First-principles data

* In2Ga2S3Se in P3m1, pressure: 3 GPa: HSE06+D3(BJ) computed minimum vertical band gap 1.923 eV
* Ba2GaNbO6 in Fm-3m: optB88-vdW computed minimum vertical band gap 3.245 eV
* LaPtSbO6 in P312, +1.6% (0001) biaxial strain: HSE06 computed minimum vertical band gap 4.123 eV
* Sc2InN3 in Immm, -0.8% biaxial strain in the (010) plane: PBEsol computed minimum vertical band gap 1.648 eV
* BeCu2SiS4 in I-42m, (100) plane strained biaxially by +3%, remaining dimensions unchanged: HSE03 computed minimum vertical band gap 2.397 eV
* MgBeGe2P4 in I-4: HSE06 computed minimum vertical band gap 2.031 eV
* AgCuGa2O4 in P-6m2, -3.6% (0001) biaxial strain: r2SCANh computed minimum vertical band gap 2.643 eV
* Rb2KTeH in P4/mmm: HSE06 computed minimum vertical band gap 3.477 eV
* hexagonal GaS: DD-r2SCANH computed minimum vertical band gap 3.135 eV; vs observed: smallest direct gap = 2.92 eV (modulated reflectance at room temperature)
* LiAgF2 in R-3m: HSEsol computed minimum vertical band gap 4.964 eV
* Cs3KAu4 in Pm-3m: B3PW91 computed minimum vertical band gap 2.691 eV
* HgSe in P3221, -2.25% [1-100] uniaxial strain: r2SCAN computed minimum vertical band gap 1.311 eV; vs observed: unstrained HgSe (F-43m): band gap = 0.0 eV (zero-gap material)
* CO2 in R-3m, pressure: 1.5 GPa: GW (G0W0@r2SCAN) computed minimum vertical band gap 11.84 eV
* Cd2Zn3S2Se3 in Imm2, -0.75% [010] uniaxial strain: HSE06 computed minimum vertical band gap 2.018 eV
* InGa2BP4 in Pm, in the InGa2BAs4 lattice: HISS computed minimum vertical band gap 1.327 eV
* Ag2Na3H5 in C2/m, in the K2Na3H5 lattice: GW (G0W0@r2SCAN) computed minimum vertical band gap 2.785 eV